Calculated properties

MS-B86bl run on Li3VOF5 [P1], neutral Li vacancy (site 2 of 3), 30-atom cell finished: total magnetization of the cell = 2 μB, largest single-site spin moment (m_max) = 0.756 μB
SevenNet-0 (machine-learned potential) run on YBi5Sc2O12 [P1] finished: polycrystalline transverse sound velocity = 2.090 km/s, θ_D from elastic constants = 277.5 K
MACE-MPA-0 (machine-learned potential) run on barium lanthanum germanide (BaLaGe2) [Cmcm, #63] finished: θ_D from elastic constants = 208.3 K
PBEsol run on TiZrHf3Se9Cl, two-dimensional (2D) nanosheet, dopants close together finished: DOS within ~0.4 eV of E_F = 0.357 states/eV per atom
PBEsol run on ZnSiO3 ilmenite, iron on the silicon site (FeSi), 1 of 8 replaced finished: total magnetization of the cell = 2 μB, largest single-site spin moment (m_max) = 1.592 μB
r2SCAN run on magnesium thallium tin telluride (MgTl2SnTe4) [I-42m, #121], gallium on the tin site (GaSn), 1 of 4 replaced finished: unit-cell parameter a = 8.561 angstrom, unit cell dimension c = 7.198 angstrom, mean dopant–neighbour distance over the 4 closest atoms = 2.662 angstrom, volumetric strain based on volume per atom = -2.365 %
GW (G0W0 from r²SCAN) run on SnZnTe2 [P63mc], sheet, 2 layers finished: calculated VBM–CBM gap = 1.0 eV
PBEsol run on intermetallic PdZn5, slab model of the (010) surface, t ≈ 12 Å, outermost Zn atoms replaced with Cd finished: WF = 4.1 eV
r2SCAN run on niobium molybdenum aluminum carbide (NbMoAlC) [P63mc, #186], neutral missing aluminum atom (VAl), 32-atom supercell finished: mean radial displacement of the defect's first coordination shell (positive outward) = -0.006 angstrom, maximum change in position of a host atom = 0.071 angstrom
PBEsol+U run on lanthanum manganese fluoride (LaMnF5) [C2/c, #15] (remark: not the ground state) finished: calculated maximum gap around the Fermi energy = 4.013 eV, calculated energy of the lowest unoccupied state relative to the highest occupied state = 4.013 eV
LDA run on CdHgC4N4Se4 [P1], Bi substituting for Se, 1 in 8 finished: calculated energy of the lowest unoccupied state relative to the highest occupied state = 0.562 eV
HSE06 run on LuYGe2O7 [C2, #5] finished: calculated maximum gap around the Fermi energy = 5.810 eV, calculated energy of the lowest unoccupied state relative to the highest occupied state = 5.810 eV
HISS run on neodymium scandium oxide (NdScO3) [Pnma, #62] finished: calculated VBM–CBM gap = 6.7 eV [measured: NdScO3 (Pnma): band gap 5.52 eV (film, ellipsometry)]
PBEsol run on K2Na2ThO4 [C2/m] (remark: doubtful) finished: hole conductivity effective mass (directional harmonic mean) = 3.358 m0
r2SCAN run on AlHfNbO6 [P42nm] finished: hole conductivity effective mass (directional harmonic mean) = 1.961 m0
WC run on InTeS2 [R-3m, #166] finished: DOS within ~0.2 eV of E_F = 0.331 states/eV per atom, average v_F = 5.638 10⁵ m/s
r²SCAN+D3(BJ) run on Ga3In3S2Te4 [Cm, #8], two-dimensional (2D) nanosheet, 2 monolayers finished: E_vac − E_VBM = 5.5 eV
SevenNet-l3i5 (machine-learned potential) run on magnesium cadmium sulfide (MgCd5S6) [P3m1, #156], neutral missing cadmium atom (VCd) (site 3 of 5), 48-atom supercell, elemental reference states finished: energy of formation = 3.1 eV
PBEsol run on zirconium vanadium germanide (ZrVGe) [I4/mmm, #139], (001) face, 21.6 Å slab finished: surface energy σ = 1.9 J/m²
HSE06+D3(BJ) run on PtVS2Se2 [C2/m, #12] finished: calculated VBM–CBM gap = 0.0 eV
HSE06 run on Pt2Rh2TiScMg2 [P-42m, #111] finished: calculated VBM–CBM gap = 0.0 eV
EV93 run on zinc hafnium nitride (ZnHfN2) [I-42d, #122], (110) face, 5.0 Å slab finished: E_vac − E_VBM = 3.3 eV
HISS run on AuSb3Se3 [P21/m, #11], tin on the antimony site (SnSb) (next to 2 Au and 3 Se), 1 of 12 replaced finished: DOS within ~0.4 eV of E_F = 0.260 states/eV per atom
vdW-DF-cx run on InGaSb2 [C222], Hg substituting for In, 1 in 8 finished: DOS within ~0.4 eV of E_F = 0.392 states/eV per atom
r²SCAN+SOC run on intermetallic Au4Sn2Bi3 [C2/m, #12], (100) face, 11.8 Å slab finished: calculated VBM–CBM gap = 0.0 eV
r²SCAN+D3(BJ) run on ZrICl [C2/m, #12], two-dimensional (2D) nanosheet, 2 monolayers finished: electron affinity χ = 3.5 eV
rVV10 run on VHfS2Se2 [Cm, #8], neutral hafnium interstitial (Hf_i), 36-atom supercell, elemental reference states finished: energy of formation = -2.6 eV
PBEsol run on intermetallic Ti3Bi [C2, #5], neutral missing titanium atom (VTi) (11-fold site), 32-atom supercell finished: DOS within ~0.4 eV of E_F = 1.159 states/eV per atom
HSE06 run on cadmium tin antimonide (CdSnSb2) [I-42d, #122] finished: cell volume per atom = 35 Å³/atom
SCAN+rVV10 run on SnSrTeO6 [P312, #149] (remark: doubtful: it includes the strain energy of another functional's geometry) finished: E_form = -2.0 eV atom⁻¹
PBEsol run on intermetallic Hf4Zr2CoBi2 [Amm2, #38] finished: DOS within ~0.4 eV of E_F = 0.785 states/eV per atom
PBEsol run on intermetallic Ca6ZnAl [C2/m, #12], neutral calcium antisite on the zinc site (CaZn), 32-atom supercell, elemental reference states finished: energy of formation = 0.6 eV